DFT results

compound  symmetry  system  method  remark  result  measured
tetragonal NbNaO3  P4/mbm  (110) plane strained biaxially by -1%  DFT (PBEsol)  doubtful  mh* (harmonic average over directions) 1.589 m0  -
Pb2TiMnO6  Fm-3m  -  PBEsol+U  not the ground state  mh* (harmonic average over directions) 0.406 m0; maximum local spin moment 2.920 μ_B  -
MnK2S2  Ibam  -  DFT (PBEsol)  -  mh* (harmonic average over directions) 0.926 m0; maximum local spin moment 4.058 μ_B  ordered moment 2.279 μB (orthorhombic MnK2S2 type, single crystal, for Mn, 4 K, single-crystal neutron diffraction)
tetragonal LaOCl  -  -  PW91  doubtful  mh* (harmonic average over directions) 1.056 m0  -
AlBN2  Cm  -  DFT (PBE)  doubtful  mh* (harmonic average over directions) 0.956 m0  -
SiAsCl  Ima2  -  PBE+D2  -  mh* (harmonic average over directions) 1.557 m0  -
HfTi2SiO8  Pmmm  -  optB88-vdW+U  -  mh* (harmonic average over directions) 2.309 m0  -
ordered ZnSe0.75Te0.25  Cm  -  DFT (PBE)  -  mh* (harmonic average over directions) 0.258 m0  -
Mg2ZnO3  P-6m2  -1% biaxial strain in the (0001) plane  DFT (PBE)  -  mh* (harmonic average over directions) 1.722 m0; ΔE vs. the undeformed cell 1.846 meV per atom; mean in-plane stress σ∥ (positive = tensile) -2.399 GPa  -
Al4TeSeS2  P3m1  -  PBE+D3  -  mh* (harmonic average over directions) 0.305 m0  -
Zr2LaNaO6  Amm2  -  DFT-LDA  -  mh* (harmonic average over directions) 1.460 m0  -
scheelite ReNaO4  -  keeping the AgReO4 lattice  DFT (PBEsol)  -  mh* (harmonic average over directions) 2.857 m0  -
ordered Mg0.75Zn0.25S  C2/m  (010) plane strained biaxially by -1.2%  LAK  doubtful  mh* (harmonic average over directions) 0.738 m0  -
Al3B3N5P  P3m1  -  PBEsol+D3  -  mh* (harmonic average over directions) 0.492 m0  -
ordered Ge0.5Si0.5O2  Fmmm  pressurized to 8 GPa  DFT (r2SCAN)  doubtful  mh* (harmonic average over directions) 1.696 m0  -
SnSi5C6  R3  -  PBE+D3(BJ)  -  mh* (harmonic average over directions) 0.653 m0  -
CdCaPI  Pmm2  pressurized to 1 GPa  PBE+D3(BJ)  doubtful  mh* (harmonic average over directions) 1.963 m0  -
SnCSi2O8  Immm  -  mBJ  -  mh* (harmonic average over directions) 2.027 m0  -
HfZrO4  Pc  +0.5% biaxial strain in the (100) plane  DFT (PBE)  -  mh* (harmonic average over directions) 1.957 m0; ΔE vs. the undeformed cell 0.544 meV per atom; mean in-plane stress σ∥ (positive = tensile) 1.760 GPa  -
Na7AgO4  R-3m  -  WC  doubtful  mh* (harmonic average over directions) 3.972 m0  -
Ga3InMg2O8  R-3m  (0001) plane strained biaxially by -0.8%  DFT (PBEsol)  doubtful  mh* (harmonic average over directions) 1.486 m0  -
Cd4Sn2Se3Te3  P3m1  -  DFT (PBEsol)  -  mh* (harmonic average over directions) 0.315 m0  -
Al2LuLaO6  I-42m  -  mBJ  doubtful  mh* (harmonic average over directions) 1.387 m0  -
SnGe7SSe7  Pm  uniaxial strain ∥ [001]: -0.75%  rVV10  -  mh* (harmonic average over directions) 0.458 m0  -
La2YLuO6  Pm  -1.2% uniaxial strain along [010]  DFT (PBE)  doubtful  mh* (harmonic average over directions) 2.371 m0  -
AgK2I3  P-3m1  -  DFT-LDA  -  mh* (harmonic average over directions) 0.912 m0; GH 8.75 GPa; VRH-averaged elastic modulus E 23.54 GPa; elastic stiffness c11 35.10 GPa; elastic stiffness c12 20.85 GPa  -
TaInSr2O6  Fm-3m  -  DFT (r2SCAN)  doubtful  mh* (harmonic average over directions) 1.289 m0  -
Ba3HfTi2O9  Pmm2  +2.4% biaxial strain in the (100) plane, other dimensions held  DFT (r2SCAN)  doubtful  mh* (harmonic average over directions) 1.399 m0  -
MoWSe2Te2  P-6m2  -  LDA (VWN)  -  mh* (harmonic average over directions) 0.592 m0  -
SrTiO3  Imma  -0.8% biaxial strain in the (001) plane  DFT (PBE)  doubtful  mh* (harmonic average over directions) 1.523 m0  -
ordered In0.2Ga0.8As  I-4  -  revTPSS  -  mh* (harmonic average over directions) 0.067 m0  -
cubic ZrO2  Fm-3m  pressurized to 5 GPa  mBJ  -  mh* (harmonic average over directions) 0.707 m0  -